Calculated properties

formula & space group & lab value & method & remark & heat of formation [eV atom⁻¹] \\
\hline
tetragonal CrNi4 & I4/m, no. 87 & - & PBEsol & - & -0.03 \\
monoclinic Ag3PdZn2Si4 & C2, no. 5 & - & PET-OMAD-S (machine-learned potential) & - & 0.05 \\
monoclinic CdSnGe2O6 & C2/c, no. 15 & - & MACE-MPA-0 (machine-learned potential) & - & -1.58 \\
monoclinic NbMo2Al8 & C2/m, no. 12 & - & HSE06 & doubtful: it includes the strain energy of another functional's geometry & -0.40 \\
Ba2MgGa7 & P-4m2 & - & PBEsol & - & -0.46 \\
trigonal Cs2La2SnPbF12 & P3, no. 143 & - & PET-MAD-S 1.6 (machine-learned potential) & - & -3.49 \\
Ta2Co5NiAl4 & I4/mmm & - & PBEsol & - & -0.50 \\
orthorhombic Hg3STe2 & Cmc2_1, no. 36 & - & HSE06 & doubtful: it includes the strain energy of another functional's geometry & -0.25 \\
rhombohedral Ti2In2N & R-3m, no. 166 & - & PET-OMAD-S (machine-learned potential) & - & -0.98 \\
monoclinic ordered PbSnSe0.5Te0.75S0.75 & Pm, no. 6 & - & PET-OMat-S (machine-learned potential) & - & -0.41 \\
rhombohedral calcium zirconate (CaZrO3) & R-3, no. 148 & CaZrO3 (perovskite, Pnma): formation enthalpy = -1766.9 kJ/mol (298.15 K) & SevenNet-0 (machine-learned potential) & - & -3.28 \\
scheelite-type uranium(IV) silicate & - & USiO4 (I41/amd): formation enthalpy = -1970 kJ/mol (powder, 298 K, oxide melt solution calorimetry) & PBEsol & - & -2.95 \\
Sr2Ca2Pt2Pd & R3m & - & SOGGA11 & - & -0.53 \\
orthorhombic Y2Al & Pnma, no. 62 & - & r²SCAN & doubtful: it includes the strain energy of another functional's geometry & -0.36 \\
rhombohedral Ta3V3Rh2 & R32, no. 155 & - & r²SCAN & - & -0.34 \\
CaTaNO2 & I4/mcm & - & PBEsol & - & -2.46 \\
monoclinic Y3Sc2AlN6 & Cm, no. 8 & - & LAK & doubtful: it includes the strain energy of another functional's geometry & -1.72 \\
Er2Ru3AuSn2 & P-4m2 & - & PBEsol & - & -0.35 \\
tetragonal Ti5RuFe4 & P4/mmm, no. 123 & - & PBEsol & - & -0.52 \\
rhombohedral iridium trifluoride (IrF3) & R-3c, no. 167 & formation enthalpy = -1013 kJ/mol for Ir2F6 (0 K) & r2SCAN+SOC & doubtful: it includes the strain energy of another functional's geometry & -1.55 \\
monoclinic Pb3ZnSTe2Se & Pm, no. 6 & - & HSE06 & - & -0.48 \\
Co4Ru2NiPdCu6 & Amm2 & - & r²SCAN & - & 0.14 \\
orthorhombic SnPb2Mg2Se2Te3 & Imm2, no. 44 & - & HSE06 & - & -0.68 \\
orthorhombic ordered Ta0.75Nb0.25S2 & Immm, no. 71 & - & HSE06 & - & -0.98 \\
monoclinic LuPd2Au2 & C2/m, no. 12 & - & PET-OMat-S (machine-learned potential) & - & -0.69 \\
tetragonal BeCdSn2As4 & I-42m, no. 121 & - & r²SCAN & - & -0.22 \\
SrMg6Al2 & P4/mmm & - & r²SCAN & - & -0.08 \\
rhombohedral Co3Ag3Cu2 & R3m, no. 160 & - & r²SCAN & - & 0.25 \\
monoclinic MnCo4Pd & P2/m, no. 10 & - & SevenNet-l3i5 (machine-learned potential) & - & 0.09 \\
Ti2Mo2Rh & I4/mmm & - & vdW-DF & doubtful: it includes the strain energy of another functional's geometry & -0.46 \\
Ta3Zn2N & P4132 & - & LDA & doubtful: it includes the strain energy of another functional's geometry & -0.68 \\
tetragonal WCo2Pt & I-4m2, no. 119 & - & PBEsol & - & -0.14 \\